First-principles data

gold indium selenide (AuInSe2) in P3m1, No. 156 was studied in PET-MAD-S 1.6 (machine-learned potential), where its bulk modulus K equals 44 GPa.

Within MACE-MPA-0 (machine-learned potential), HfTiGe2O8 in Pm (+2.4% uniaxial strain along [010]) (remark: doubtful) is found to have a total energy per atom referenced to zero strain of 3.798 meV per atom and a σ (uniaxial, tension positive) of 2.910 GPa.

lithium gallium aluminum oxide (Li2GaAlO4) in C2/m, No. 12 (under biaxial strain of +3% in the (010) plane) was studied in HSE06@PBE, where its calculated band gap equals 6.04 eV.

ordered Hf0.25Ti0.75N in Cmmm, No. 65 was studied in PBEsol, where its mean density of states in a window of roughly ±0.2 eV centred on EF equals 0.418 states/eV per atom.

Within LDA, the Ca-Pb compound CaPb3 in Pm-3m, No. 221 (remark: without LO-TO splitting) is found to have a highest optical phonon frequency at Γ of 158 cm-1.

SnSi2Ge3 in I-4m2, No. 119 was studied in r2SCAN, where its calculated band gap equals 0.44 eV.

Within PBEsol, titanium niobium silicide (TiNbSi4) in Amm2, No. 38 is found to have a formation energy of -0.59 eV atom⁻¹.

Within PBE, cubic perovskite calcium titanium oxide is found to have an effective mass of electrons of 0.55 m0.

Within PBE, Sn3Ge3N8 in R3 is found to have an effective mass of electrons of 0.13 m0.

Within r2SCAN+D3(BJ), B6N5P in P-6m2, No. 187 is found to have a calculated direct band gap of 0.474 eV.

Within PBE, Co2PtNi9 in P4/mmm is found to have a V/N of 11.3 Å^3/atom.

Within LDA, perovskite rubidium cobalt fluoride (remark: doubtful: the average over energy may be far from the value at the Fermi level itself, and can even change the other way) is found to have a mean density of states in a window of roughly ±0.4 eV centred on EF of 0.771 states/eV per atom.

Within LDA, Sr3Te2O9 in R-3c, No. 167 is found to have a V/N of 12.9 Å^3/atom.

Measurements on NaCd4As3 (R-3m) find a volume of 24.12 Å³/atom (200 K, diffraction). Within r2SCAN, sodium cadmium arsenide (NaCd4As3) in R-3m, No. 166 is found to have a V/N of 24.6 Å^3/atom.

Within TPSS, MgMnTe2 in P-4m2 (remark: doubtful: it includes the strain energy of another functional's geometry) is found to have a formation energy of -0.53 eV atom⁻¹.

zirconium niobium silicide (ZrNbSi4) in P2/c, No. 13 was studied in SevenNet-0 (machine-learned potential), where its formation energy equals -0.55 eV atom⁻¹.